DFT results

Task: estimate the DFT (PBEsol) result for the point defect Au_{Co} (site 3 of 5) in Ru3Rh2Co5 (space group P3m1) (doped with 20% gold).
Answer: spin polarisation near the Fermi level 0.74 % and largest spin moment on one atom 1.744 μB

Task: estimate the HISS result for a film with its surfaces parallel to the (010) planes of MnB4 (film thickness ~11 Å).
Answer: spin polarisation near the Fermi level -5.94 % and largest spin moment on one atom 2.442 μB

Task: estimate the hybrid DFT (HSE06) result for a (11-20)-oriented surface of CoCu3 (space group P-6m2) (7.5-Å-thick slab) (remark: doubtful).
Answer: spin polarisation near the Fermi level -4.86 %

Task: estimate the r²SCAN+D3(BJ)-ATM result for TaVSn2Se8 (space group P-1).
Answer: spin polarisation near the Fermi level 34.09 % and largest spin moment on one atom 1.758 μB

Q: What does r²SCAN+rVV10 give for the point defect Cu_{Fe} (site 2 of 3) in Fe3Pt4Ni (space group Pmma) (1 out of 12)?
A: The spin polarisation near the Fermi level is -47.39 %, the net spin moment of the cell is 45.57 μB and the largest spin moment on one atom is 3.415 μB.

Task: estimate the DFT-LDA result for MgCoCuO3 (space group Pmn21) (remark: doubtful).
Answer: spin polarisation near the Fermi level -47.30 %

Task: estimate the PBEsol+U result for MnV2O4 (space group I41/amd) (remark: not the ground state).
Answer: spin polarisation near the Fermi level 99.99 % and largest spin moment on one atom 4.569 μB
Experimentally, MnV2O4 (Fd-3m) has an ordered moment of 4.2 μB (for Mn, roughly, at 5 K, by neutron diffraction, on a powder).

Task: estimate the DFT (PBEsol) result for Au substituting for Pd in PdNi7 (space group Fm-3m) (1 in 4) (remark: doubtful: the average over energy may be far from the value at the Fermi level itself, and can even change the other way).
Answer: spin polarisation near the Fermi level -63.25 %

Task: estimate the WC result for a (110)-oriented surface of half-Heusler MnRhSb (6.4-Å-thick slab) (remark: doubtful).
Answer: spin polarisation near the Fermi level -1.15 %

Task: estimate the DFT (r2SCAN) result for the point defect Li_{Au} (next to 2 Au and 10 Ni) in Ni13Au3 (space group Amm2) (1 out of 6) (remark: doubtful: the average over energy may be far from the value at the Fermi level itself, and can even change the other way).
Answer: spin polarisation near the Fermi level -72.37 %

Task: estimate the DFT (PBEsol) result for the point defect Pt_{Ir} (site 2 of 2) in Mg3IrO6 (space group R-3) (1 out of 4) (remark: not the ground state).
Answer: spin polarisation near the Fermi level 12.19 %

Task: estimate the TM result for a neutral As vacancy (next to 1 As, 2 Co and 1 Fe) in FeCoAs4 (space group P2/m) (24-atom cell).
Answer: spin polarisation near the Fermi level 11.42 %, net spin moment of the cell 1.016 μB and largest spin moment on one atom 0.828 μB

Task: estimate the DFT-LDA result for the (100) surface of MnAu3 (space group I4/mmm) (6.0 Å film) (remark: doubtful).
Answer: spin polarisation near the Fermi level -34.90 %

Q: What does hybrid DFT (HSE06) give for a (110)-oriented surface of full-Heusler MnCu2In (6.5-Å-thick slab)?
A: The spin polarisation near the Fermi level is -3.64 % and the largest spin moment on one atom is 4.521 μB.

Task: estimate the r²SCAN+D3(BJ) result for the point defect Al_{Os} in Li2OsCl6 (space group R-3) (1 out of 4).
Answer: spin polarisation near the Fermi level -98.58 %, net spin moment of the cell 7 μB and largest spin moment on one atom 1.493 μB

Q: What does r²SCAN+D3(BJ)-ATM give for Mg3Sc4Rh (space group P4/mmm) (remark: doubtful)?
A: The spin polarisation near the Fermi level is 17.72 %.

Task: estimate the DFT (PBEsol) result for the (100) surface of Fe7Ni3 (space group C2/m) (6.3 Å film) (remark: doubtful).
Answer: spin polarisation near the Fermi level -54.81 %

Task: estimate the DFT (r2SCAN) result for a (001) film of Pt3AgCu8 (about 13 Å thick ({111} on the underlying cubic axes), with Ni for the outermost Cu).
Answer: spin polarisation near the Fermi level -33.64 %

Task: estimate the DFT (PBEsol) result for B substituting for P (site 1 of 3) in Zr2Co12P7 (space group P-6) (1 in 14) (remark: doubtful: the average over energy may be far from the value at the Fermi level itself, and can even change the other way).
Answer: spin polarisation near the Fermi level -21.59 %

Q: What does DFT (PBEsol) give for a (010)-oriented surface of Fe4Pd3Ni (space group C2/m) (6.8-Å-thick slab) (remark: doubtful)?
A: The spin polarisation near the Fermi level is -65.01 %.

Task: estimate the hybrid DFT (HSE06) result for the (010) surface of MnCu2Zn6 (space group C2/m) (3.8 Å film) (remark: not the ground state; doubtful).
Answer: spin polarisation near the Fermi level -9.11 %

Task: estimate the DFT (r2SCAN) result for Sc12CuIn3 (space group P4/mmm) (remark: doubtful: the average over energy may be far from the value at the Fermi level itself, and can even change the other way).
Answer: spin polarisation near the Fermi level 45.37 %

Task: estimate the DFT (r2SCAN) result for the point defect Fe_{Co} in RbCoF3 (space group P4/mmm) (1 out of 6).
Answer: spin polarisation near the Fermi level -4.70 %, net spin moment of the cell 1.332 μB and largest spin moment on one atom 3.888 μB

Task: estimate the MS0 result for Ti2WMn3 (space group P4/mmm).
Answer: spin polarisation near the Fermi level -9.83 % and largest spin moment on one atom 0.179 μB

Task: estimate the DFT (r2SCAN) result for the point defect Fe_{Ti} in Zr3TiN (space group R-3m) (1 out of 7).
Answer: spin polarisation near the Fermi level -7.06 % and largest spin moment on one atom 3.065 μB

Q: What does DFT (r2SCAN) give for a neutral Si vacancy in MnFeSi2 (space group P4/mmm) (32-atom cell)?
A: The spin polarisation near the Fermi level is -30.75 % and the largest spin moment on one atom is 2.218 μB.

Task: estimate the DFT (r2SCAN) result for a (110)-oriented surface of Mn3Ni2 (space group P4/mmm) (7.8-Å-thick slab) (remark: doubtful).
Answer: spin polarisation near the Fermi level -39.52 %

Q: What does mBEEF give for the point defect Cr_{Co} in Co3Si (space group P63/mmc) (1 out of 18)?
A: The spin polarisation near the Fermi level is -39.24 %, the net spin moment of the cell is 24.14 μB and the largest spin moment on one atom is 2.393 μB.

Task: estimate the hybrid DFT (HSE06) result for Cu substituting for Ru (site 4 of 10) in MoRu5Co (space group P3m1) (10% Cu) (remark: doubtful: the cells may be in different spin or electronic states, so their differences needn't come from the stated change).
Answer: spin polarisation near the Fermi level -3.58 % and net spin moment of the cell 4.225 μB

Q: What does DFT (r2SCAN) give for a (0001)-oriented surface of EuHg3 (space group P63/mmc) (7.6-Å-thick slab) (remark: not the ground state)?
A: The spin polarisation near the Fermi level is 26.84 % and the largest spin moment on one atom is 7.067 μB.

Task: estimate the HISS result for a (110)-oriented surface of Fe3CoNi (space group P4mm) (3.5-Å-thick slab) (remark: doubtful).
Answer: spin polarisation near the Fermi level 90.85 %

Q: What does r²SCAN+rVV10 give for the neutral point defect Cu_{i} in WOI3 (space group P42/mnm) (40 atoms/cell) (remark: doubtful: the run may have ended in a false, metastable or unconverged electronic or spin state)?
A: The spin polarisation near the Fermi level is 23.20 % and the net spin moment of the cell is 4.949 μB.